Experiment gives ZrP (Fm-3m) a volume of 18.30 Å³/atom (diffraction). hexagonal zirconium monophosphide (P63/mmc, no. 194) was studied in rev-vdW-DF2, where its volume equals 19 Å3/atom. A C atom (bonded to 2 H and 2 C; C-C 1.52 Å; one of 3 alike) of intact adsorbed HexSH on bare W(110) (coverage 0.88 per nm²) was studied in r2SCAN ΔSCF on r2SCAN+rVV10 geometries (remark: its lab check passed, but had no case like this; at best metastable, as a reacted form is lower), where its C 1s XPS peak position on a Fermi-referenced binding-energy scale calibrated with one measured line equals 284.68 eV. Within RPA on r2SCAN's orbitals, an extra Li atom in borophosphosilicate glass with 3 B and 2 P per 14 Si (defect charge +1, ensemble average over cells) (remark: not checked against measurements; the glass is a bond-switching model; from 1 of 2 cells) is found to have a Δ(migration barrier) vs r2SCAN, 10 Å from the lowest-energy site of 0.01 eV. the isolated neutral C–Ru diatomic system (head-on impact, CM-frame energies, lowest electronic state obtained) was studied in scalar-relativistic ωB97M-V (remark: not checked against measurements), where its r_min at 1000 eV equals 0.4029 Å and its r_min at 3000 eV equals 0.2599 Å. A Cl atom (bonded to Si of the surface) of reacted SiMe2Cl2 (split into C2H6ClSi (on Ni and Si) and Cl (on Si)) on bare NiSi(010), in the setting Pnma, whose b is the shortest axis (coverage 0.89 per nm²) was studied in r2SCAN on r2SCAN+rVV10 geometries (remark: the thin slab distorts; the surface is metastable, as it has a lower form; other products may be lower), where its Bader effective charge of chlorine in the ground state equals -0.78 e, its atoms-in-molecules (AIM) charge on Cl with the core vacancy present and its charge counted equals -0.09 e and its increase in the adsorbate's Bader electron population with the core hole (an overestimate of the charge transfer) equals 0.45. Within LAK with a full core hole on r2SCAN geometries, an O atom (neighbours Zn at 1.83 Å (which has 3 O), In at 2.09 Å (5 O), In at 2.11 Å (6 O); 2.98 Å from the defect) at an O vacancy (charge +2; the missing O was bonded to 2 In and 2 Zn; nearest metals Zn at 1.9 Å, In at 2.2 Å, In at 2.3 Å, Zn at 2.5 Å and In at 3.6 Å) in amorphous 3:1:2 indium-gallium-zinc oxide (remark: such values missed their lab check; a learned potential made the glass) is found to have an O K-edge XAS onset shift vs. the same atom in the defect-free structure of 0.08 eV and a centre-of-gravity shift of the O K-edge absorption spectrum with respect to the same atom in the defect-free cell of 0.06 eV. Within r2SCAN+rVV10//rev-vdW-DF2, SiHOCH3 on Si-terminated HfSi(210) (b < c < a setting) (remark: the same calculation in rev-vdW-DF2 missed its lab check) is found to have a formation energy relative to CH4(g), H2O(g), SiH4(g) and H2(g) of -0.61 eV. Within r2SCAN-D4//ωB97X-D3(BJ), the gas-phase dissociative ionization e⁻ + ZnMe(OCH2CF3) → Zn(OCH2CF3)⁺ (rearranged) + CH3 + 2 e⁻ (remark: not checked against measurements) is found to have a thermodynamic energy threshold E_thr at 0 K of 11.44 eV. the second intermediate in the aqueous cleavage of the Si-O bond of Si(CH3)(OH)2-OSiH3 (a cluster model of a low-k organosilicate) by HF with acetic acid (3 further explicit waters, etchant at 1 mol/L, its parts already together, associative path; at this point: adduct) was studied in B3LYP-D4/C-PCM, where its Si-O bond distance (bond to the leaving group) equals 1.656 Å, its silicon–fluorine distance in the new bond equals 1.693 Å and its angle between the newly formed bond and the leaving-group bond equals 95 °. aqueous [Pt(C2O4)(H2O)2] (square planar, singlet, ligand bound by 2 carboxyl O; ligand, in any protonation state: oxalate) was studied in B3LYP-D4/C-PCM with no outer waters, where its O–H bond length of the H with the most positive partial charge equals 0.975 Å, its zero-point vibrational energy equals 205.2 kJ mol⁻¹ and its co-ordination number of the platinum centre equals 4. Within RPBE//rev-vdW-DF2, *SiCl2I2 → *SiClI2 + *Cl on C54-TiSi2(111) (Si-terminated) (remark: not checked against measurements) is found to have a surface reaction energy ΔE, each adsorbate in its own cell of -0.66 eV. Within r2SCAN-D4//ωB97X-D3(BJ), gaseous AlMe(OH) (name: hydroxo(methyl)aluminium) (remark: not checked against measurements) is found to have a vertical ionization potential of 7.53 eV, an AIE of 6.74 eV, an electron affinity (vertical) of 0.63 eV, an adiabatic electron affinity (AEA) of 0.88 eV and a vertical electron detachment energy of the anion of 1.09 eV.